First-principles data

crystal  symmetry  case  theory  remark  result  observed
CuSc<sub>3</sub>O  Cmcm  (130) surface  DFT (r2SCAN)  -  E<sub>surf</sub> 1.3 J m-2  -
Au<sub>6</sub>PtBa<sub>12</sub>  Im-3  (211) surface  DFT (r2SCAN)  perhaps lowered by a distortion  E<sub>surf</sub> 0.3 J m-2  -
Mg2HgCdS4  P-4m2  -  DD-r2SCANH with spin-orbit coupling  -  calculated VBM–CBM gap 3.1 eV  -
fct PtCo  -  double counting: fixed, kelvin: 600  r2SCAN+DMFT at 600 K with a fixed double counting  -  magnetic-ion share of the DMFT DOS at the gap edge where that share is smaller (0 if gapless or if a wide band sets the gap) 0.00 %  -
stannite-type CdCu<sub>2</sub>SiTe<sub>4</sub>  -  (001) surface  r2SCAN+rVV10  -  electron affinity (semilocal DFT) 3.86 eV; ionization potential (semilocal DFT) 4.60 eV  -
La3ZnSi3  Cmcm  -  DFT (r2SCAN)  -  shear modulus μ 32 GPa; Young's modulus E 82 GPa  -
WAl<sub>6</sub>Lu<sub>17</sub>O<sub>36</sub>  P1  -  PBE0  -  mean atomic volume 12 Å³/atom  -
PrIO<sub>5</sub>  C2/c  (110) surface  DFT (r2SCAN)  may be polar  E<sub>surf</sub> 0.9 J m-2  -
monoclinic MnCuO<sub>2</sub>  -  -  r2SCAN+rVV10  -  K<sub>0</sub> 136 GPa  bulk modulus = 116 GPa (monoclinic distorted delafossite, powder, synchrotron XRD in diamond anvil cell)
Y4Mo4O11  Pbam  -  r2SCAN+rVV10  -  formation energy -3.0 eV/atom  -
Zn2InPN4  Pc  -  r2SCAN+U, scaled to measurement  -  photoluminescence (PL) emission energy of divalent manganese from r2SCAN with a Hubbard U correction 2.25 eV  -
Hf<sub>8</sub>N<sub>5</sub>  P-4m2  -  DFT (r2SCAN)  -  K<sub>0</sub> 213 GPa  -